Q: What does HSE06+D3 give for C₁₄H₁₀N₄O₄ in #2 (at 2 GPa)?
A: The computed band gap is 4.16 eV.

Task: estimate the GW (G0W0 from r2SCAN) result for digallium pentatelluride in #36 (+1.6% uniaxial strain along [100], other dimensions held).
Answer: computed band gap 1.30 eV
Experiment gives Ga2Te5 (I4/m) a smallest direct gap of 1.36 eV (film, optical absorption corrected for scattering).

Q: What does DFT-HSE06 give for In₂PbCl₂Br₂ in #12 (+2.4% biaxial strain in the (001) plane)?
A: The computed band gap is 2.24 eV.

Task: estimate the HSE06+D3(BJ) result for Ce2GeCl2 in P-3m1 (at 4 GPa) (remark: doubtful).
Answer: computed band gap 0.45 eV